{"compound": "MgCuZn2Se4", "space_group": "I-42m", "method": "PET-OMat-S (machine-learned potential)", "remark": "without LO-TO splitting", "top optical phonon [cm-1]": 270}
{"compound": "sulphur", "space_group": "Pnnm", "system": "+3% biaxial strain in the (001) plane", "observed": "S (Pnnm): a = 4.725, b = 9.104, c = 14.532 Å (diffraction, on the paper's own axes); unstrained S (cyclododecasulfur (S12), orthorhombic, Pnnm): density = 2.02 g/cm³ (single crystal, X-ray)", "method": "r2SCAN+D3(BJ)", "lattice constant a [Å]": 4.767, "lattice constant b [Å]": 9.383, "density [g/cm³]": 1.986, "mean distance to the nearest neighbour [Å]": 2.051, "shortest distance from S to its first shell of neighbours [Å]": 2.050, "longest distance from S to its first shell of neighbours [Å]": 2.054}
{"compound": "Heusler MnCo2Si", "space_group": "Fm-3m", "observed": "formation enthalpy = -169 kJ/mol (at 298 K, by direct synthesis calorimetry)", "method": "r2SCAN", "energy of formation [eV/atom]": -0.52}
{"compound": "YPtNi3Pd", "space_group": "Imma", "method": "SevenNet-0 (machine-learned potential)", "remark": "without LO-TO splitting", "top optical phonon [cm-1]": 316}
{"compound": "LiH4PCO3", "space_group": "P2_1/c", "system": "-1.2% uniaxial strain along [010]", "method": "rVV10", "mean electron mass [m_e]": 0.59}
{"compound": "Cu2HgSnS2Se2", "space_group": "P1", "method": "PBEsol", "volume [Å³/atom]": 22.4}
{"compound": "HfFe4Pd", "space_group": "F-43m", "method": "r2SCAN", "density of states within about 0.2 eV of the Fermi level [states/eV per atom]": 0.741, "spin polarisation near the Fermi level [%]": -66.58, "shear modulus (Hill average) [GPa]": 82.40, "Young's modulus (Hill average) [GPa]": 211.6, "elastic constant C11 [GPa]": 258.9, "elastic constant C12 [GPa]": 115.7}
{"compound": "HfV4C5", "space_group": "R-3m", "method": "r2SCAN", "density of states within about 0.2 eV of the Fermi level [states/eV per atom]": 0.344}
{"compound": "C5H5BO4", "space_group": "P2_1/c", "system": "+2.4% biaxial strain in the (001) plane", "observed": "unstrained C5H5BO4 (P21/c): volume = 10.04 Å³/atom (100 K, diffraction)", "method": "HSE06+D3(BJ)", "volume [Å³/atom]": 10.2}
{"compound": "Cr3Ge", "space_group": "Fm-3m", "system": "-1% biaxial strain in the (111) plane", "observed": "unstrained Cr3Ge (cubic, Pm-3n): density = 7.28 g/cm³", "method": "PBEsol", "lattice constant a [Å]": 5.731, "density [g/cm³]": 8.068, "mean distance to the nearest neighbour [Å]": 2.471, "shortest distance from Ge to its first shell of neighbours [Å]": 2.474, "longest distance from Ge to its first shell of neighbours [Å]": 2.503, "strain normal to the (111) plane [%]": 0.717}
{"compound": "Mn5Ir4", "space_group": "I4/mmm", "system": "at 3 GPa", "method": "PBEsol", "remark": "not the ground state; doubtful", "net moment [μB/atom]": 0.77}
{"compound": "BaZnSb2", "space_group": "P4/nmm", "method": "optB88-vdW", "density of states within about 0.2 eV of the Fermi level [states/eV per atom]": 0.157}
{"compound": "C12H10Cl2HgN2O4", "space_group": "P-1", "system": "at 1 GPa", "method": "rVV10", "remark": "doubtful", "hole mass (harmonic mean over directions) [m_e]": 2.007}
{"compound": "Li4SiGeS6", "space_group": "P1", "method": "PET-OMat-S (machine-learned potential)", "bulk modulus [GPa]": 34}
{"compound": "AsSnPS6", "space_group": "R3", "method": "r2SCAN", "energy of formation [eV/atom]": -0.07}
{"compound": "In7Te", "space_group": "Fm-3m", "system": "+1.6% uniaxial strain along [111], other dimensions held", "method": "HSE12s+SOC", "calculated band gap [eV]": 0.00}
{"compound": "BaBiSeS", "space_group": "R3m", "system": "on the lattice of CaBiSeS", "method": "HSE06", "density of states within about 0.2 eV of the Fermi level [states/eV per atom]": 0.386, "mean Fermi velocity [10⁵ m/s]": 5.391}
{"compound": "Ag3GeF7", "space_group": "R3m", "method": "r2SCANh", "calculated band gap [eV]": 2.22}
{"compound": "CsMg2Sn2As3", "space_group": "Pmmm", "method": "revTPSS", "density of states within about 0.2 eV of the Fermi level [states/eV per atom]": 0.165}
{"compound": "GeSc2Se2Te2", "space_group": "R-3m", "method": "PET-OMAD-S (machine-learned potential)", "volume [Å³/atom]": 27.5}
{"compound": "HfIrSn", "space_group": "F-43m", "method": "mBEEF", "density of states within about 0.2 eV of the Fermi level [states/eV per atom]": 1.272, "mean Fermi velocity [10⁵ m/s]": 2.705, "energy relative to the P-62m structure [meV/atom]": -47.16}
{"compound": "Cd2SeTe", "space_group": "P3m1", "system": "+3% biaxial strain in the (11-20) plane", "method": "bond-order (force field)", "volume [Å³/atom]": 31.6}
{"compound": "WTiCo8Al2", "space_group": "P3m1", "method": "PBEsol+DMFT", "calculated band gap [eV]": 0.00}
{"compound": "ordered Hf0.75Ti0.25P", "space_group": "P3m1", "method": "r2SCAN", "volume [Å³/atom]": 17.3}
{"compound": "MAX-phase Ti2CGe", "method": "PET-OMat-S (machine-learned potential)", "volume [Å³/atom]": 13.4}
{"compound": "B20 iron monosilicide", "system": "-1.5% biaxial strain in the (110) plane", "observed": "unstrained FeSi (P213): smallest direct gap = 0.08 eV (single crystal, 4.2 K, infrared reflectivity and THz spectroscopy)", "method": "PBEsol", "remark": "doubtful: the gap is so narrow that the bands may be crossed or inverted", "calculated smallest direct gap [eV]": 0.123}
{"compound": "SrHOCl", "space_group": "P63mc", "method": "DD-r2SCANH", "calculated band gap [eV]": 8.43}
{"compound": "Ag2AlGaSSe3", "space_group": "P1", "method": "PBEsol", "bulk modulus [GPa]": 49}
{"compound": "potassium hexabromoosmate(IV)", "space_group": "Fm-3m", "system": "+2% uniaxial strain along [111], other dimensions held", "method": "HSE06", "net moment [μB/atom]": 0.22}
{"compound": "TiPtS4", "space_group": "P-3m1", "method": "SCAN", "remark": "doubtful: it includes the strain energy of another functional's geometry", "energy of formation [eV/atom]": -1.03}
{"compound": "WTiS2Se2", "space_group": "P-6m2", "system": "+1.2% biaxial strain in the (0001) plane", "method": "optB88-vdW", "remark": "doubtful: the average over energy may be far from the value at the Fermi level itself, and can even change the other way", "density of states within about 0.2 eV of the Fermi level [states/eV per atom]": 0.461}
{"compound": "ferroelectric LN", "system": "+4.5% shear strain between [0001] and [11-20]", "method": "r2SCAN", "energy relative to the unstrained cell [meV/atom]": 4.144, "shear stress [GPa]": 2.876}